First-principles data

mBEEF run on fluorite CaF2 finished: average volume per atom = 14.0 Å3/atom [experiment: volume = 13.59 Å³/atom (298 K, diffraction)]
HSEsol+SOC run on tetragonal BaIn2Ga2 in I4/mmm finished: average volume per atom = 25.0 Å3/atom
r2SCAN meta-GGA run on tetragonal Ta2WRu2 in I4mm finished: average volume per atom = 15.9 Å3/atom
PET-OMat-S (machine-learned potential) run on AgAlSe2 in P3m1, -1% biaxial strain in the (0001) plane finished: average volume per atom = 21.7 Å3/atom [experiment: unstrained AgAlSe2 (I-42d): volume = 23.83 Å³/atom (diffraction)]
HSEsol run on monoclinic Ge5Si3 in Cm finished: average volume per atom = 21.3 Å3/atom
BEEF-vdW run on Ca4O3S in I-42m, at 12 GPa finished: average volume per atom = 15.9 Å3/atom
DFT (PBEsol) run on tetragonal CaRu2GeAs in I4mm, -0.5% isotropic strain within the (100) plane finished: average volume per atom = 17.5 Å3/atom
DFT-LDA run on MgPb3SeSTe2 in Pm finished: average volume per atom = 29.6 Å3/atom
MACE-MPA-0 (machine-learned potential) run on Au3SnSb2 in Fmmm finished: average volume per atom = 24.0 Å3/atom
r²SCAN+D3(BJ)-ATM run on Ti4GaGeN2 in P-6m2 finished: average volume per atom = 12.7 Å3/atom
HSE06 hybrid DFT run on tetragonal Zr2Pd3Ag in P4mm finished: average volume per atom = 17.5 Å3/atom
HSE06 hybrid DFT run on orthorhombic HfZrAu2 in Pmmm finished: average volume per atom = 19.4 Å3/atom
PET-MAD-S 1.6 (machine-learned potential) run on orthorhombic In3Al2N5 in Imm2 finished: average volume per atom = 13.3 Å3/atom
DFT (PBEsol) run on tetragonal BiAlO3 in P4mm, pressurized to 10 GPa finished: average volume per atom = 10.3 Å3/atom
r2SCAN meta-GGA run on Li2O in Pnma finished: average volume per atom = 7.6 Å3/atom [experiment: Li2O (Fm-3m): volume = 8.22 Å³/atom (diffraction)]
HISS+SOC run on trigonal NbVN2 in P3m1 finished: average volume per atom = 11.5 Å3/atom
SevenNet-l3i5 (machine-learned potential) run on cubic Y2Ni6B in Fm-3m finished: average volume per atom = 13.2 Å3/atom
DFT (PBEsol) run on Sr3Zn in P4/mmm finished: average volume per atom = 39.4 Å3/atom
optB88-vdW run on rhombohedral AuSiAs in R3m, [11-20] axis strained uniaxially by -3% finished: average volume per atom = 22.9 Å3/atom
r2SCAN meta-GGA run on LaSrMgIn in F-43m finished: average volume per atom = 32.6 Å3/atom
HSE06 hybrid DFT run on monoclinic HfZnGa2 in C2/m finished: average volume per atom = 16.4 Å3/atom
PET-OMAD-S (machine-learned potential) run on rhombohedral Si2GeSn in R3m finished: average volume per atom = 23.9 Å3/atom
r2SCAN meta-GGA run on trigonal Al6P2AsSb3 in P3m1, -1.5% isotropic strain within the (11-20) plane finished: average volume per atom = 24.7 Å3/atom
r2SCAN meta-GGA run on calcite-type MgCO3, pressurized to 10 GPa finished: average volume per atom = 8.6 Å3/atom [experiment: MgCO3 (R-3c) at ambient pressure: volume = 9.32 Å³/atom (diffraction)]